Calculated properties

CHGNet 0.3.0 (machine-learned potential) predicts that LiTiWO5 [Amm2] (-1.5% [001] uniaxial strain) has a volume of 12.0 Å³/atom.
Experimentally, unstrained CuInSe2 (I-42d) has a density of 5.75 g/cm³. Experimentally, unstrained CuInSe2 (chalcopyrite, I-42d) has a = 5.789, c = 11.612 Å (298 K). PBEsol gives chalcopyrite CuInSe2 [I-42d] (+2.4% isotropic strain within the (100) plane) a lattice constant c of 11.88 Å, a density of 5.709 g/cm³, a mean distance to the nearest neighbour of 2.467 Å, a shortest distance from Cu to its first shell of neighbours of 2.413 Å, a longest distance from Cu to its first shell of neighbours of 2.415 Å and a strain normal to the (100) plane of -3.279 %.
bond-order (force field) gives Cd5ZnTe6 [P3m1] (+1.5% isotropic strain within the (11-20) plane) an energy relative to the unstrained cell of 3.068 meV/atom and a mean in-plane stress, positive in tension of 0.992 GPa.
PBE predicts that InGaN2 [P3m1] (+1% isotropic strain within the (10-10) plane) has a lowest optical phonon at the zone centre (negative if imaginary) of 104.7 cm⁻¹.
PBE predicts that Ba3Mg2Hf3Sb10 [Amm2] has an energy of formation of -0.38 eV/atom.
PBE gives In4Ga2P3As3 [Cm] (-1% isotropic strain within the (001) plane) (remark: doubtful: the gap is so narrow that the bands may be crossed or inverted) a calculated band gap of 0.03 eV.
PBE gives 3C-SiC [F-43m] an energy relative to the P63mc (form 1) structure of 0.50 meV/atom.
PBEsol predicts that HfZrO4 [P-4m2] has a mean electron mass of 0.85 m_e.
GFN1-xTB (tight binding) gives SnSi5 [Amm2] a bulk modulus of 79 GPa.
PBE predicts that YSi2NbO8 [I-4] has a hole mass (harmonic mean over directions) of 1.588 m_e.
rev-vdW-DF2 predicts that MnPS3 [C2/m] (-3% isotropic strain within the (001) plane) has a volume of 19.0 Å³/atom.
PBEsol gives Nb3Ga2 [P4/mbm] a density of states within about 0.2 eV of the Fermi level of 0.395 states/eV per atom.
LDA predicts that Mn6SnBi [P-6m2] (-3% biaxial strain in (11-20), no Poisson relaxation) has a net moment of 1.32 μB/atom.
In the lab, KTaO3 (Pm-3m) shows a shear modulus of 124 GPa, a Young's modulus of 316 GPa, a C11 of 393.6 GPa, a C12 of 103 GPa (cubic, single crystal, 298 K), a C44 of 107.1 GPa and a Poisson's ratio of 0.27. MACE-MPA-0 (machine-learned potential) predicts that cubic KTaO3 has a shear modulus (Hill average) of 112.1 GPa, a Young's modulus (Hill average) of 277.0 GPa, an elastic constant C11 of 374.6 GPa, an elastic constant C12 of 74.67 GPa, an elastic constant C44 of 92.10 GPa and a Poisson's ratio (Hill average) of 0.236.
PBE gives Li5Nb4O8 [F-43m] (remark: doubtful: the cells may differ in a second way, such as a distortion that only some of them made, so their differences needn't come from the stated change) a volume of 9.6 Å³/atom.
PBE+D3(BJ) gives Re2S3Se [P3m1] a density of 8.753 g/cm³, a mean distance to the nearest neighbour of 2.413 Å, a lattice constant a of 3.139 Å, a lattice constant c of 12.17 Å and a mean distance from the Re site to its 6 nearest neighbours of 2.433 Å.
r²SCAN gives Zr4Al3 [P6/mmm] a volume of 19.7 Å³/atom.
PBEsol predicts that MgPdZn [Imma] has a density of states within about 0.2 eV of the Fermi level of 0.324 states/eV per atom.
PET-OMAD-S (machine-learned potential) predicts that SnSi2O6 [C222] has a volume of 16.2 Å³/atom.
GFN1-xTB (tight binding) gives Si2GeSn [R3m] (+0.5% [0001] uniaxial strain) a volume of 24.6 Å³/atom.
Experiment gives Ge3N4 (Fd-3m) a highest zone-centre phonon of 854 cm⁻¹ (polycrystal, Raman). PBEsol predicts that phenacite-type Ge3N4 (remark: without LO-TO splitting) has a top optical phonon of 890 cm-1.
PBEsol predicts that GaAlO3 [R3c] (-1% uniaxial strain along [0001]) has a volume of 9.2 Å³/atom.
PBE+SOC gives Ti2SiGe [Pmmm] (+1% isotropic strain within the (001) plane) a density of states within about 0.2 eV of the Fermi level of 0.594 states/eV per atom.
Experiment gives unstrained NiPS3 (monoclinic layered honeycomb, C2/m) an ordered moment of 1.05 μB (for Ni, quoted from earlier experiment). PBE+D3(BJ) predicts that NiPS3 [C2/m] (-1% biaxial strain in the (001) plane) has a largest spin moment on one atom of 1.067 μB, an energy relative to the unstrained cell of 2.255 meV/atom and a mean in-plane stress, positive in tension of -1.941 GPa.
revPBE+SOC gives a sheet of Sb2Se2Te (+2.25% biaxial strain in its plane) a mean electron mass of 0.10 m_e.
PBE predicts that HfVN2 [Imm2] has a density of states within about 0.2 eV of the Fermi level of 0.486 states/eV per atom, a mean Fermi velocity of 1.985 10⁵ m/s, a spin polarisation near the Fermi level of -22.69 % and a largest spin moment on one atom of 0.456 μB.
LDA gives GeIn2STe3 [R3m] a bulk modulus of 44 GPa.
LDA gives HfWO4 [Pmn21] a density of states within about 0.4 eV of the Fermi level of 0.357 states/eV per atom.
In experiments on unstrained MnSi (cubic B20, P213), the saturation moment per atom is 0.2 μB (single crystal, SQUID magnetometry). PBE gives B20 MnSi (+1% [110] uniaxial strain) a net moment of 0.49 μB/atom.
WC gives PrLuAgZn [P4mm] (remark: doubtful) a density of states within about 0.2 eV of the Fermi level of 3.262 states/eV per atom, a spin polarisation near the Fermi level of 81.24 % and a largest spin moment on one atom of 2.248 μB.
PBE+D3(BJ) predicts that Sn2GeSiO8 [I-4] (+1.5% isotropic strain within the (100) plane) has a calculated band gap of 1.52 eV.
PBEsol gives HfSnO4 [Pnc2] (remark: doubtful) a hole mass (harmonic mean over directions) of 2.366 m_e.